Calculated properties

[PBEsol+DMFT] Ta3MoO6 (space group R3), with the lattice vectors of V3MoO6: largest long-lived d-shell local moment in the paramagnetic state = 0.211 μ_B, largest unscreened (instantaneous) d-shell local moment = 1.573 μ_B, ratio of the quasiparticle effective mass to the band mass = 1.074
[MACE-MPA-0 (machine-learned potential)] CaMg2Ni2 (space group I4/mmm): mean atomic volume = 19.4 Å^3/atom
[AM05+SOC] HfFeS2 (space group P-31m) (remark: not the ground state): total magnetic moment per atom = 0.60 Bohr magnetons per atom
[GGA-PBEsol] YW2Si2C (space group P4/mmm): bulk resistivity × MFP, basal plane = 13.65 10⁻¹⁶ Ω m², c-axis resistivity–mean free path product = 15.91 10⁻¹⁶ Ω m², Voigt-Reuss-Hill Poisson ratio ν_VRH = 0.291, polycrystalline longitudinal elastic wave velocity vl = 5.922 km/s, polycrystalline shear wave velocity = 3.214 km/s, Debye temperature derived from elastic moduli = 429.6 K
[GGA-PBEsol] hexagonal close-packed metallic lead, initially C2/m: theoretical density = 11.58 g/cc, average nearest-neighbor distance ⟨dNN⟩ = 3.465 Å, lattice parameter a = 3.465 Å, c = 5.715 Å, shortest interatomic distance involving Pb = 3.465 Å [measured: a = 3.48, c = 5.59 Å (diffraction); Pb (Fm-3m): density 11.36 g/cm³ (293 K, rolled)]
[MACE-MPA-0 (machine-learned potential)] TaVIn (space group Imma): ΔEf = 0.25 eV atom⁻¹
[HSE] AgBiF4 (space group I41/amd): lattice parameter a = 5.767 Å, c = 11.18 Å, theoretical density = 7.020 g/cc, average nearest-neighbor distance ⟨dNN⟩ = 2.413 Å, d_min(F–first shell) = 2.382 Å, largest F–ligand distance in the first coordination shell = 2.884 Å
[PBEsol+DMFT] Fe6SbSi (space group P4/mmm): computed band gap = 0.00 eV